CrSeTe (space group P3m1, no. 156), neutral antisite Se on the Te sublattice (SeTe), 27-atom supercell | DFT (LDA) | N(E) within ~0.4 eV of EF: 0.541 states/eV per atom | spin polarisation in the vicinity of the Fermi level: 56.56 % | total spin magnetic moment of the cell: 21.18 μB | maximum site-projected spin moment: 2.933 μB
grattarolaite (Fe₃PO₇) | DFT-r2SCAN (remark: not the ground state) | maximum site-projected spin moment: 4.165 μB [experiment: ordered moment = 4.14 μB (rhombohedral, for Fe, neutron powder diffraction)]
2H-SnS₂ (space group P3̄m1, no. 164), isolated sheet, layer count 2 | r²SCAN+D3(BJ) | valence band maximum below the vacuum level: 7.04 eV [experiment: SnS2 (P-3m1): ionisation energy = 6.44 eV (single crystal, 300 K, slight surface contamination, possible band bending, XPS)]
CaO (space group I4/mmm, no. 139), neutral Li interstitial (Liᵢ), +3% biaxial strain in the (001) plane, 32-atom supercell | DFT-PBE | calculated largest gap near EF: 3.556 eV | calculated ε(lowest unoccupied) − ε(highest occupied): 0.000 eV [experiment: undoped CaO (NaCl type, Fm-3m): band gap = 7.0 eV (approximate value)]
TaWMoP3 (space group Amm2), (010) surface, 6.5 Å film | DFT-PBEsol | work function φ: 4.55 eV
MgSn3O4, sheet | DFT-HSE06 (remark: doubtful) | electron affinity χ: 2.48 eV
B1 TiC | DFT-PBEsol | N(E) within ~0.2 eV of EF: 0.153 states/eV per atom | average vF: 5.623 10⁵ m/s
Hg₃Li (space group P6₃/mmc, no. 194), neutral antisite Li on the Hg sublattice (LiHg), 24-atom supercell | DFT-PBE | N(E) within ~0.4 eV of EF: 0.309 states/eV per atom
Ruddlesden-Popper Ba₂PbO₄ (space group I4/mmm, no. 139) | DFT-r2SCAN | lattice parameter along the a axis: 4.333 Å | cell parameter along the c axis: 13.27 Å | ρ_calc: 7.277 g cm⁻³ | mean NN distance: 2.276 Å | mean separation ⟨d⟩ between lead and its 6 closest neighbors: 2.165 Å [experiment: a = 4.305, c = 13.273 Å (K2MgF4 type), density = 7.34 g/cm³ (tetragonal)]
ordered Si₁.₅Ge₀.₅C (space group I4̄m2, no. 119) | SevenNet-l3i5 (machine-learned potential) (remark: doubtful: it relaxed to a cell whose proportions differ from the given one's by over 8%) | heat of formation: 0.03 eV atom⁻¹
KBiO3 (space group R-3c), (11-20) surface, 12.1 Å film | DFT-PBE | work function φ: 6.31 eV
TaW₂ (space group Fmmm, no. 69), (001) surface, film 13.5 angstroms in thickness | DFT-PBEsol | N(E) within ~0.2 eV of EF: 0.603 states/eV per atom